C3 Cr2 N5 Ti6 (P1), neutral Va<sub>Ti</sub> defect (site 1 of 6), periodic cell with 32 atoms
functional: HSE06
near-Fermi-level density of states (DOS, window half-width ≈ 0.4 eV): 0.091 states/eV per atom
degree of spin polarisation around E<sub>F</sub>: -37.72 %
net spin magnetic moment per cell: 10.85 μB
largest local magnetic moment (spin contribution): 2.502 μB

RuPb<sub>2</sub> intermetallic (I4/mcm)
functional: HSE06
near-Fermi-level density of states (DOS, window half-width ≈ 0.4 eV): 0.551 states/eV per atom
modulus of rigidity (Hill average): 45.47 GPa
modulus of elasticity (Hill average): 119.1 GPa
elastic stiffness constant C<sub>11</sub>: 180.8 GPa
elastic stiffness constant C<sub>12</sub>: 77.05 GPa
elastic stiffness constant C<sub>13</sub>: 64.32 GPa

Mg<sub>2</sub>HfPb intermetallic (P4/mmm)
functional: PBEsol
V/N: 21.4 Å3/atom

GdCu<sub>4</sub>In intermetallic (F-43m)
functional: HSE06
remark: doubtful
largest local magnetic moment (spin contribution): 6.921 μB
observed: ordered moment = 6.9 μB (for Gd, 2 K, hot-neutron powder diffraction)